First-principles data

## ordered AgGaTe1.5S0.5 [C2]
r2SCAN+rVV10 results
lattice thermal conductivity along a at 300 K by the Boltzmann equation in r2SCAN: 0.78 W/(m K)
lattice thermal conductivity along b at 300 K by the Boltzmann equation in r2SCAN: 0.84 W/(m K)
lattice thermal conductivity along c at 300 K by the Boltzmann equation in r2SCAN: 0.70 W/(m K)
free path beyond which half of the heat is carried at 300 K by the Boltzmann equation in r2SCAN: 10.3 nm
mean lattice thermal conductivity with one isotope of each element at 300 K by the Boltzmann equation in r2SCAN: 0.75 W/(m K)
share of the heat-carrying phonons' scattering that is by four-phonon collisions at 300 K by the Boltzmann equation in r2SCAN: 26.0 %

## O9Ta3Y [P21/m]
MS2 results
volume: 12 Å³ per atom

## InZn2Zr [P4/mmm]
linear response in r2SCAN results
electron-phonon coupling λ: 0.26

## Ag3AsSe4 [Pmn21]
HSE06 with spin-orbit coupling where it matters, averaged at 300 K, over all directions results
mean hole mass in HSE06: 0.93 mₑ

## CuGe2Hf [P4/nmm]
DFT-r2SCAN results
ratio of the second-greatest to the greatest of the three principal plasma energies: 1
share of sunlight that a flat surface absorbs: 41 %
transmittance of daylight through a film 200 nm thick: 0.00 %
plasmonic quality −ε1/ε2 at 555 nm: 0.06
reflectance at 555 nm: 57 %
contrast of the reflectance between polarisations at 555 nm: 6 points

## chalcopyrite AgGaS2 [I-42d], (211) face
DFT-r2SCAN results
surface energy: 0.6 J/m²

## P2Se6Sn2 [Pc]
DFT-HSE06 results
computed band gap: 2.0 eV
experiment: band gap = 2.0 eV (77 K)

## Cu4PdTb [F-43m]
isotropic Eliashberg theory in PBEsol results
superconducting temperature by isotropic Eliashberg theory: 0.0 K

## Ca2Rh3Ge [R-3m], (20-25) surface
DFT-r2SCAN results
surface energy: 1.4 J/m²

## TaNi6In [P4/mmm]
r2SCAN, from the optical spectrum results
plasma energy of the free electrons: 2.37 eV

## Al3NZr3 [Fd-3m]
Boltzmann equation in the hybrid HSE06 results
remark: without scattering by electrons; metallic, and in good metals electrons carry most of the heat; the lattice part leaves out scattering by electrons, so may be too high
ratio of the best direction's lattice thermal conductivity to the worst's at 300 K by the Boltzmann equation in HSE06: 1.00
lattice thermal conductivity in its worst direction at 300 K by the Boltzmann equation in HSE06: 8.83 W/(m K)
mean lattice thermal conductivity in HSE06 at 300 K: 8.83 W/(m K)

## ordered ScMg0.5Zn1.5 [P-3m1], (10-10) face
DFT-r2SCAN results
surface energy: 1.4 J/m²

## N2O3Ti3 [Cmcm], gap: own, wavelength: 365, period: 100, width: 30, height: 150
r2SCAN+U, with independent particles results
film's refractive index n at 365 nm: 3.58
film's extinction coefficient k at 365 nm: 1.00

## N5Nb4 [I4/m]
DFT-r2SCAN results
share of the positive part of the expansion at 300 K that modes with a negative Grüneisen parameter cancel, by r2SCAN: 0.00 %
mean linear thermal expansion at 300 K in the full quasi-harmonic approximation by r2SCAN: 7.0 10⁻⁶/K
thermal stress on silicon for each kelvin (from the expansion by r2SCAN): 2.35 MPa/K

## Cu2Hg4Sc3 [P-6]
DFT-r2SCAN results
shear modulus: 39 GPa
Young's modulus: 102 GPa

## SSc6Te2 [P21/c], (13-1) face
DFT-r2SCAN results
surface energy: 1.0 J/m²